Simulation summary

Ta₂CS (R-3m) | r2SCAN | cell volume per atom 14 Å3/atom
VBiP₂Br₂ (Pm) | PBE+D3(BJ) | cell volume per atom 24 Å3/atom
PtHg2GaPb2 (R-3m) | SevenNet-0 (machine-learned potential) (remark: doubtful: it relaxed to a cell whose proportions differ from the given one's by over 8%) | cell volume per atom 27 Å3/atom
TaHfC₂ (P-4m2) | PBEsol | cell volume per atom 15 Å3/atom
VSiGe (F222) | SevenNet-0 (machine-learned potential) | cell volume per atom 14 Å3/atom
L1₂-ordered Pt₃Ag | EAM (force field) | cell volume per atom 15 Å3/atom; vs expt.: volume = 14.83 Å³/atom (diffraction)
AuRbBr₃ (C2/m) | SevenNet-0+D3(BJ) (machine-learned potential) | cell volume per atom 33 Å3/atom; vs expt.: volume = 33.93 Å³/atom (diffraction)
thortveitite (Sc2Si2O7) (C2/m) | PBE | cell volume per atom 12 Å3/atom; vs expt.: volume = 11.47 Å³/atom (diffraction)
Zr6FeS2 (P-62m) | PBEsol | cell volume per atom 18 Å3/atom
RuRe (P-3m1) | PET-OMat-S (machine-learned potential) | cell volume per atom 14 Å3/atom
AlIn₂P₂As (Imm2) | PBE | cell volume per atom 25 Å3/atom
AuPd (R-3m) | SevenNet-l3i5 (machine-learned potential) | cell volume per atom 17 Å3/atom
PdBaNaH₃ (P6₃/mmc) | MACE-MPA-0 (machine-learned potential) | cell volume per atom 16 Å3/atom
Ru₃PrC₂ (P6/mmm) | PBE | cell volume per atom 13 Å3/atom
PbSnSi₂O₈ (Pm) | r2SCAN | cell volume per atom 10 Å3/atom
GaIn₄Sb₃As₂ (Cm) | SevenNet-0 (machine-learned potential) | cell volume per atom 32 Å3/atom